Simulation summary

formula  space group  system  functional  remark  magnetic moment [μB/atom]  experiment
CeGdCuO4  Cmcm, No. 63  -  r2SCAN  -  1.08  -
Fe3Co2  I4/mmm  -  r2SCAN  -  2.41  -
MoSn3S8  R-3m, No. 166  -1.2% equibiaxial strain in (11-20)  rev-vdW-DF2  doubtful: differences from other cells or methods may come from unequal k-meshes, smearings or other settings  0.13  -
PtNi6  C2/m, No. 12  spin-polarized, FM  PBEsol  -  0.58  -
CrZnSe2  P3m1, No. 156  -  PBEsol  -  1.00  -
MnZnTe2  R-3m  -  HSE06  -  1.20  -
eta-diiron carbide  -  magnetic moments reversed on every other (001) plane  PBEsol  -  0.00  Fe2C (ε): saturation moment per atom = 1.15 μB
LiCu2CoF7  C2/c, No. 15  -  r2SCAN  -  0.46  -
Co3ZnF8  P2/m, No. 10  -  PBE  -  0.75  -
Ru4GeSi  P-6m2  -  PBE  -  0.26  -
Co3Mn2S2  R-3m, No. 166  -4.5% biaxial (0001) strain at constant perpendicular cell length  PBE  -  1.01  -
NiPS3  C2/m  +0.75% biaxial strain in the (001) plane  r2SCAN0  -  0.00  -
Fe2CoNi  P2/m  -  LDA  -  1.78  -
chromia  R-3c, No. 167  10 GPa  PBEsol  -  0.00  -
CuH4NiO4  P-1  -  HSE06  -  0.30  -
Ru3Nb3CN5  P4mm, No. 99  -  AM05  -  0.00  -
CoPd3  P4/mmm, No. 123  at the lattice parameters of CoNi3  rSCAN  -  0.72  unstrained CoPd3 (alloy, Fm-3m): saturation moment per atom = 0.85 μB (magnetic induction)
Ni2OSBr2  Pmm2, No. 25  -  LDA+U  -  0.33  -
molybdenum iron boride  P4/mbm, No. 127  [100] axis strained uniaxially by +1%  PBE  -  0.37  -
CrRbO2  R-3m, No. 166  10 GPa  vdW-DF-cx  -  0.73  -
CoNi2Cu  P2/m  -2.4% uniaxial strain along [010], other dimensions held  PBE  -  0.67  -
L10 iron platinum  -  -  PW91  -  1.60  net moment = 1.7 μB/atom
HfCo2  Fd-3m, No. 227  -  PBEsol  doubtful  0.33  -
FePtGe2  P21, No. 4  -  PBE  -  0.00  -